Simulation summary

* LaYTe2 (lanthanum yttrium telluride) (space group R3m, #160): r2SCAN+rVV10 ε2 at 3 eV excluding the intraband (Drude) term 4.1, ε2 at 5 eV excluding the intraband (Drude) term 8.8
* Pt-Zn-Sn compound Pt2Zn3Sn2 (space group P63/mmc, #194): r²SCAN DOS at EF 0.25 per eV per atom
* V(SO4)2 (space group P1): HSE largest absolute integrated magnetization in any V atomic sphere 0.82 μ_B
* Ni2MnSnO6 (space group R3): HSE largest absolute integrated magnetization in any Mn atomic sphere 2.69 μ_B, largest absolute integrated magnetization in any Ni atomic sphere 1.69 μ_B
* Ca-Cu compound CaCu2 (space group C2/m, #12): r²SCAN formation energy per atom -0.08 eV per atom
* Y-Pd compound Y2Pd (space group Pnma, #62): r²SCAN C11 85.7 GPa, C12 45.9 GPa, C13 51.1 GPa, C22 92.3 GPa, C23 52.5 GPa, C33 102 GPa
* hcp Co (space group P63/mmc): r²SCAN unscreened Drude ħω_p 7.16 eV, minimum principal-axis bare plasma energy ħω_p,min 6.95 eV, lowest-energy plasmon 6.62 eV, −ε′/ε″ (633 nm) 0.10, solar absorptance αs (opaque) 31 %, visible light transmittance of a 10 nm film 11 % [experiment: plasma energy = 3.97 eV (Drude fit by eye to infrared optical constants)]
* Hf2Ni3Cu4 (space group C2/m): r²SCAN Bader partial charge averaged over Hf sites 1.62 e, Bader partial charge averaged over Ni sites -0.53 e, Bader partial charge averaged over Cu sites -0.41 e
* Ca2RhPt3Ge4 (calcium rhodium platinum germanide) (space group P-4m2, #115): r²SCAN real part of the relative permittivity at 633 nm -7.2, imaginary part of the dielectric function at 633 nm 18
* CaFe2Ge2 (space group C2/m): r²SCAN atomic volume 17.1 Å³/atom
* Rb3PtO2 (space group Pnnm): r2SCAN+rVV10 electron effective mass mn* (density of states) 13 m0, Nc at 300 K 1.2e+21 cm⁻³, E(next same-spin CB) − E(lowest CB) 0.00 eV, valence-band hole effective mass 9.9 m0, hole DOS effective mass 11 m0, valence-band effective DOS at 300 K 8.7e+20 cm⁻³
* CsEuZnTe3 (cesium europium zinc telluride) (space group Cmcm, #63): r2SCAN+rVV10 Bader partial charge averaged over Cs sites 0.78 e, Bader partial charge averaged over Eu sites 1.53 e, Bader partial charge averaged over Zn sites 0.53 e, Bader partial charge averaged over Te sites -0.95 e
* BaYb2O4 (barium ytterbium oxide) (space group Pnma, #62): r²SCAN valence-band effective DOS at 300 K 5.1e+19 cm⁻³, ΔE to next VB (same spin) 0.00 eV, absolute energy difference between the majority- and minority-spin VBMs 0.51 eV
* Na2Mg3F8 (sodium magnesium fluoride) (space group C2/m, #12): HSE theoretical band gap 9.01 eV
* Ba2BiCoO6 (barium bismuth cobalt oxide) (space group I4/mmm, #139): HSE theoretical band gap 1.34 eV
* scheelite-type WEuO4: r²SCAN absolute value of the spin moment μS at the Eu site (SOC included) 6.62 μ_B, total spin magnetic moment with spin-orbit coupling 6.97 μB per formula unit
* Pd-Ag-Au compound Pd9Ag2Au (space group P4/mmm, #123): r²SCAN shortest Pd–Ag bond length 2.79 Å, minimum Pd–Pd interatomic distance 2.79 Å, shortest Pd–Au bond length 2.80 Å
* Al2Y6SiS14 (space group P3, #143): HSE theoretical Eg^dir 3.59 eV, theoretical band-gap energy (incl. SOC) 3.39 eV
* Sc2MnPd (space group P4/mmm): r²SCAN plasma frequency ωp 5.18 eV, Fermi velocity vF (rms) 4.90 ×10⁵ m/s, ρ0λ product 10.0 ×10⁻¹⁶ Ω m², smallest intraband plasma frequency 4.94 eV, largest principal plasma frequency 5.29 eV, figure of merit ρλ along the optimal transport axis 9.26 ×10⁻¹⁶ Ω m²
* RhGeSb (space group P21/c, #14): HSE theoretical band gap 0.00 eV
* SmIrSi3 (samarium iridium silicide) (space group I4mm, #107): r²SCAN unscreened Drude ħω_p 4.15 eV, minimum principal-axis bare plasma energy ħω_p,min 4.00 eV, lowest-energy plasmon 17.71 eV, solar absorptance αs (opaque) 44 %, visible light transmittance of a 10 nm film 21 %, hyperbolic spectral bandwidth Δ(ħω) 0.00 eV
* Sr-Pd-Zn compound Sr3Pd2Zn4 (space group C2/m, #12): r²SCAN absorption cross section per unit volume of a small sphere in water from 400 to 700 nm 29 μm²/μm³, absorption cross section per unit volume of a small sphere in water from 700 to 1350 nm 8.1 μm²/μm³
* Sc5ZrSb6 (space group C2/m): r2SCAN+rVV10 ε2 at 0.5 eV excluding the intraband (Drude) term 7.9, ε2 at 0.75 eV excluding the intraband (Drude) term 12, ε2 at 1 eV excluding the intraband (Drude) term 11, ε2 at 1.25 eV excluding the intraband (Drude) term 12, ε2 at 1.5 eV excluding the intraband (Drude) term 13, ε2 at 2 eV excluding the intraband (Drude) term 16
* BaPr2In2O7 (barium praseodymium indium oxide) (space group P42/mnm, #136): r²SCAN hole effective mass mh* in the (001) plane 0.66 m0
* Ca2Rh4Sn3Sb (calcium rhodium tin antimonide) (space group P-4m2, #115): r²SCAN DOS at EF with SOC 0.46 per eV per atom
* Ba2AuAs3 (space group Fmmm): r2SCAN+rVV10 absorption cross section per unit volume of a small sphere in water from 400 to 700 nm 13 μm²/μm³, absorption cross section per unit volume of a small sphere in water from 700 to 1350 nm 4.4 μm²/μm³
* BaCaAu2 (space group P4/mmm): r²SCAN ε2 at 3 eV excluding the intraband (Drude) term 9.8, ε2 at 5 eV excluding the intraband (Drude) term 4.9
* Rh-In-Bi compound RhInBi (space group F-43m, #216): r²SCAN shear modulus 28.8 GPa, Young's modulus 78.8 GPa, negative ratio of transverse to axial strain 0.37, theoretical density 10.4 g/cm³, bulk modulus B 99.3 GPa, universal elastic anisotropy index 0.14
* ScKSiS4 (space group P21, #4): r2SCAN+SOC valence-band spin splitting 5 meV, conduction-electron spin splitting 0.00 meV
* AlB2-type TbB2: r²SCAN shear modulus 153 GPa, Young's modulus 352 GPa, negative ratio of transverse to axial strain 0.15, theoretical density 8.13 g/cm³, bulk modulus B 168 GPa, universal elastic anisotropy index 0.05 [experiment: density = 8.34 g/cm³ (hexagonal, theoretical density from lattice)]
* La5Ir2Au2 (space group Cmce): r²SCAN formation energy per atom -0.80 eV per atom
* Th3P4-type Nd3Se4: r2SCAN+rVV10 ε2 at 0.5 eV excluding the intraband (Drude) term 11, ε2 at 0.75 eV excluding the intraband (Drude) term 3.3, ε2 at 1 eV excluding the intraband (Drude) term 7.5, ε2 at 1.25 eV excluding the intraband (Drude) term 6.1, ε2 at 1.5 eV excluding the intraband (Drude) term 2.8, ε2 at 2 eV excluding the intraband (Drude) term 2.6